Computed values

C₆Fe₂Y [P6/mmm], constrained to the YFe₂O₆ lattice by optB88-vdW+U+SOC → density of states within about 0.2 eV of the Fermi level 0.363 states/eV per atom, largest spin moment on one atom 3.458 μB, largest orbital moment on one atom, in size 0.072 μB
Po₂SSeZn₄ [I-42m], +1% [110] uniaxial strain by hybrid DFT (HSE06) → lattice constant a 5.984 Å, lattice constant c 11.85 Å, density 6.190 g/cm³, mean distance to the nearest neighbour 2.499 Å, shortest distance from Se to its first shell of neighbours 2.534 Å, longest distance from Se to its first shell of neighbours 2.546 Å
Al2B6N5P3 [P3m1], +2% uniaxial strain along [1-100] by TM → onset of strong absorption (10 per μm) 3.325 eV, reflectance at 589 nm 23.49 %, refractive index at 589 nm 2.881, extinction coefficient at 589 nm 0.037, refractive index at 193 nm 3.033, extinction coefficient at 193 nm 1.636
ruthenium tetraphosphide [C222₁] by DFT-PBEsol → volume 15.2 Å³ per atom; vs measured: RuP4 (P-1): volume = 15.44 Å³/atom (diffraction)